[DD-r2SCANH with spin-orbit coupling] Zn3WN4 in Pmn21: computed band gap = 4.16 eV; vs experiment: band gap = 4.0 eV (powder, diffuse reflectance)
[HSE] monoclinic Cu₂SiS₃: computed band gap = 2.46 eV; vs experiment: band gap = 2.56 eV (powder)
[HSE] Rb10O3Br4 in I4/mmm: computed band gap = 1.68 eV
[DD-RSH-CAM with spin-orbit coupling] Mg3CdS4 in P-43m: computed band gap = 4.68 eV
[r2SCAN+rVV10] MgAu₂Ga in P6₃/mmc: computed band gap = 0.00 eV
[r2SCAN+rVV10] CuZn₃InS₅ in P1: computed band gap = 1.33 eV
[r²SCAN] Ti7O13 in P-1: computed band gap = 0.00 eV
[HSE] CdHCl3 in P21: computed band gap = 5.22 eV